Simulation summary

GFN1-xTB (tight binding) run on GeSi3 [P-6m2], +1.5% (11-20) biaxial strain finished: V/N = 23.0 A^3/atom
r²SCAN run on Pb2TiRuO6 [Fm-3m] finished: calculated band gap = 0.00 eV
PET-OMat-S (machine-learned potential) run on Ti2NbAl5 [Pmm2], -1% biaxial strain in the (100) plane finished: strain energy Es = 1.833 meV per atom, average in-plane stress (tensile positive) = -1.864 GPa
HSE06@PBE run on BaSrZr2O6 [P4/mmm], +1% (001) biaxial strain finished: calculated lowest direct bandgap = 5.356 eV
GGA-PBE run on hexagonal diamond Sn, -3% biaxial (11-20) strain at constant perpendicular cell length finished: calculated band gap = 0.00 eV; vs experiment: unstrained Sn (Fd-3m): band gap = 0 eV (at an unstated temperature)
SevenNet-0 (machine-learned potential) run on LiCo2O4 [P2/m] finished: V/N = 9.6 A^3/atom
GGA-PBEsol run on MgNiZn [Imma] finished: unit-cell parameter a = 4.913 Å, cell parameter along the b axis = 5.067 Å, cell parameter along the c axis = 6.771 Å, mass per unit volume = 5.848 g/cc, average nearest-neighbor distance = 2.558 Å, shortest bond length from Zn to its first coordination sphere = 2.445 Å
rev-vdW-DF2 run on GeSi3C3Sn [P3m1], +2% biaxial strain in the (0001) plane finished: density of states within about 0.4 eV of the Fermi energy = 0.126 states/eV per atom, strain energy Es = 11.26 meV per atom, average in-plane stress (tensile positive) = 6.246 GPa
r²SCAN+rVV10 run on SiC [P-6m2] finished: V/N = 14.0 A^3/atom; vs experiment: SiC (R3m): volume = 10.33 Å³/atom (diffraction)
GGA-PBE run on MnFe4Co2 [Fmm2], +1.6% (001) biaxial strain finished: V/N = 11.6 A^3/atom
LDA (VWN) run on MnCo [P4/mmm], -3% biaxial (110) strain at constant perpendicular cell length finished: Fermi-level density of states = 1.490 states/eV per atom, average electron speed at the Fermi level = 3.048 10⁵ m/s, spin polarization P close to the Fermi level = -0.79 %, largest local spin magnetic moment μ_spin = 0.254 Bohr magnetons
PBE+D4 run on LiF [Fm-3m] finished: V/N = 8.3 A^3/atom; vs experiment: volume = 8.17 Å³/atom (diffraction)